triclinic Mg2Pt3Pd8 in P-1; r²SCAN; formation energy: -0.3 eV/atom
monoclinic MoGaO3 in C2/c; r2SCAN+rVV10 (remark: not the ground state; doubtful: it includes the strain energy of another functional's geometry); formation energy: -1.8 eV/atom
CrRh2 in Cmcm, (010) surface, 6.8 Å film; HSE12s (remark: doubtful: the cells may be in different spin or electronic states, so their differences needn't come from the stated change); D(E) averaged from about 0.2 eV below to about 0.2 eV above EF: 1.074 states/eV per atom
monoclinic TeSe2 in C2, two-dimensional (2D) nanosheet, number of layers: 2; GW (G₀W₀@r2SCAN); computed minimum direct band gap: 2.890 eV
NiIn6Bi2 in P-62m; GGA-PBEsol; formation energy: 0.0 eV/atom
(0 1 0)-oriented monoclinic SnGe5 surface in P21/m, H-terminated 8.2 Å slab; LDA; computed energy band gap: 0.7 eV
purple plague (AuAl2) in Fm-3m, Ga substituting for Al, 1 in 16; HSE06; D(E) averaged from about 0.4 eV below to about 0.4 eV above EF: 0.251 states/eV per atom
monoclinic Bi2Se3O10 in C2/c; r²SCAN; a-axis lattice constant: 16.00 Å; b lattice parameter: 7.569 Å; c-axis length: 8.091 Å; angle between the a and c axes of the conventional cell: 113.0 deg; vs expt.: b = 7.438 Å (single crystal, 173 K, single-crystal X-ray diffraction, on the paper's own axes)
(1 0 1)-oriented tetragonal Ti4Fe5Ga surface in P4/mmm, 8.6 Å thick; GGA-PBEsol; surface energy: 3.0 J/m2
rhombohedral AuAlS2 in R-3m, neutral Ar interstitial, 64-atom supercell, referenced to the pure elements; HSE06 (remark: doubtful: it includes the strain energy of another functional's geometry); defect formation enthalpy ΔHf: 3.0 eV
cubic NaMgIrH6 in F-43m, Mn dopant on an Ir site, 1 in every 4 substituted; LDA (remark: doubtful: it includes the strain energy of another functional's geometry); substitution energy E_sub: 3.2 eV
orthorhombic NbCoAl in Pnma; GGA-PBEsol (remark: without LO-TO splitting); top zone-centre optical mode: 359 cm^-1
NbMoGe4 in C2/m, V substituting for Mo, 1 in 6; GGA-PBEsol; substitution energy E_sub: 0.1 eV
MgScGa in P63/mmc, (10-10) surface, 16.4 Å film; SCAN+rVV10; E_vac − EF: 3.9 eV
tetragonal YZr4Ru5 in P4/mmm, Hf dopant on an Y site, 1 in every 4 substituted; GGA-PBEsol; substitution energy E_sub: -0.6 eV
(0 1 0)-oriented monoclinic Y2PtGa2 surface in C2/m, 6.4 Å thick; HSE06; D(E) averaged from about 0.2 eV below to about 0.2 eV above EF: 0.612 states/eV per atom
orthorhombic Cd3ZnO4 in Cmmm, neutral O vacancy defect (next to 5 Cd and 1 Zn), 32-atom supercell, referenced to the pure elements; r²SCAN; defect formation enthalpy ΔHf: 3.4 eV
WMoO6 in Pm, sheet, 1 layer; rev-vdW-DF2; formation energy: -2.1 eV/atom
VPd, (001)-oriented slab, thickness of about 12 Å, with substitution of the outermost Pd by Ni; vdW-DF-cx; E_vac − EF: 4.6 eV
HfTiInAl in I4/mmm; PET-OMAD-S (machine-learned potential); volume: 18 Å^3/atom
orthorhombic In2GaAl2As5 in Imm2; PET-OMAD-S (machine-learned potential) (remark: without LO-TO splitting); top zone-centre optical mode: 362 cm^-1
(11-20)-oriented hexagonal Mo2CSi surface in P-6m2, 8.9 Å thick; HSE06; D(E) averaged from about 0.2 eV below to about 0.2 eV above EF: 0.338 states/eV per atom
(1 0 0)-oriented orthorhombic AgInBi surface in Immm, 6.2 Å thick; r2SCAN+SOC; E_vac − EF: 3.9 eV
(11-20)-oriented trigonal Y3Sb2S surface in P-3m1, 12.5 Å thick; HSE06 (remark: doubtful: it includes the strain energy of another functional's geometry); surface energy: 1.0 J/m2
trigonal Al4PAsSb2 in P3m1, Ti dopant on an Al site (next to 1 As and 3 Sb), 1 in every 36 substituted; r2SCAN+D3(BJ)-ATM; total spin moment per cell: 1 Bohr magnetons; maximum local spin moment: 0.862 Bohr magnetons
trigonal SrVZnF6 in P312, neutral Cu interstitial, supercell of 27 atoms; BLYP; total spin moment per cell: 8 Bohr magnetons; maximum local spin moment: 2.576 Bohr magnetons
(0001)-oriented hexagonal Ca3WN3 surface in P63/m, 7.5 Å thick; N12 (remark: doubtful: it includes the strain energy of another functional's geometry); surface energy: 0.6 J/m2
L21 HfAu2In, Zn dopant on an In site, 1 in every 8 substituted; rev-vdW-DF2 (remark: doubtful: it includes the strain energy of another functional's geometry); substitution energy E_sub: -0.4 eV
monoclinic InGaSe3 in C2/m; r2SCAN+D3(BJ); volume: 26 Å^3/atom
orthorhombic Ir4Rh3 in Fmmm; LDA; D(E) averaged from about 0.4 eV below to about 0.4 eV above EF: 1.086 states/eV per atom
InAl2P3 in R3, Pb substituting for Al (site 1 of 2), 1 in 16; r2SCAN+rVV10; total spin moment per cell: 1 Bohr magnetons; maximum local spin moment: 0.171 Bohr magnetons
Sc2CF2 in P-3m1; r2SCAN+rVV10 (remark: doubtful: it includes the strain energy of another functional's geometry); formation energy: -2.8 eV/atom